Calculated properties

With PBEsol, we obtain for Hf$_{3}$WO$_{8}$ in Pmmm (+3% equibiaxial strain in (001)) (remark: doubtful: the average over energy may be far from the value at the Fermi level itself, and can even change the other way) a density of states N(E) averaged over approximately E$_{F}$ ± 0.4 eV of 0.418 states/eV per atom. With PBE, we obtain for PtNi$_{3}$Si$_{8}$ in P4/mmm a density of states N(E) averaged over approximately E$_{F}$ ± 0.4 eV of 0.299 states/eV per atom. With r2SCAN, we obtain for Nb3ZrO8 in Cmmm (+3.6% biaxial strain in the (010) plane, other dimensions held) (remark: doubtful: the average over energy may be far from the value at the Fermi level itself, and can even change the other way) a density of states N(E) averaged over approximately E$_{F}$ ± 0.4 eV of 0.863 states/eV per atom. As measured, ScMn6Sn6 (P6/mmm) has an ordered moment of 2.15 μB (powder, for Mn, 2 K, neutron diffraction). Calculations on ScMn$_{6}$Sn$_{6}$ in P6/mmm (ferromagnetic) with LDA (VWN) yield a density of states N(E) averaged over approximately E$_{F}$ ± 0.4 eV of 0.602 states/eV per atom, a DOS spin polarization near E$_{F}$ of -9.12 % and a maximum atom-resolved spin moment of 2.196 μB. With PBE, we obtain for ordered Hf$_{1.5}$Zr$_{0.5}$TaN$_{3}$ in C2 (uniaxial [001] strain of +2.4%, laterally clamped) a density of states N(E) averaged over approximately E$_{F}$ ± 0.4 eV of 0.355 states/eV per atom, an E(ε) − E(0) of 9.231 meV/atom and a uniaxial stress σ (positive in tension) of 10.53 GPa. With PBEsol, we obtain for RuCo$_{2}$Ni$_{2}$Si$_{10}$ in R-3m (-1% equibiaxial strain in (0001)) a density of states N(E) averaged over approximately E$_{F}$ ± 0.4 eV of 0.247 states/eV per atom, an E(ε) − E(0) of 2.976 meV/atom and an average in-plane stress (tensile positive) of -3.629 GPa. Calculations on Ta$_{2}$Si$_{2}$CGe$_{3}$ in Cmm2 (at 4 GPa) with PBEsol yield a density of states N(E) averaged over approximately E$_{F}$ ± 0.4 eV of 0.401 states/eV per atom. With r2SCAN, we obtain for Nb2WTiO8 in Pm (-0.8% biaxial strain in the (001) plane) a density of states N(E) averaged over approximately E$_{F}$ ± 0.4 eV of 0.437 states/eV per atom and an average in-plane stress (tensile positive) of -2.152 GPa. Calculations on HfMo2N3 in P-3m1 with r2SCAN yield a density of states N(E) averaged over approximately E$_{F}$ ± 0.4 eV of 0.349 states/eV per atom. With PBEsol, we obtain for Mo5B6 in Cmmm (+3% biaxial strain in the (001) plane, other dimensions held) (remark: doubtful: the average over energy may be far from the value at the Fermi level itself, and can even change the other way) a density of states N(E) averaged over approximately E$_{F}$ ± 0.4 eV of 0.429 states/eV per atom. With r2SCAN, we obtain for In2V2O3S3 in C2 (spins ferromagnetic) a density of states N(E) averaged over approximately E$_{F}$ ± 0.4 eV of 0.259 states/eV per atom, a DOS spin polarization near E$_{F}$ of 96.05 % and a maximum atom-resolved spin moment of 1.870 μB. With PBE, we obtain for Ta$_{3}$Nb$_{2}$VN$_{6}$ in P-6 a density of states N(E) averaged over approximately E$_{F}$ ± 0.4 eV of 0.169 states/eV per atom.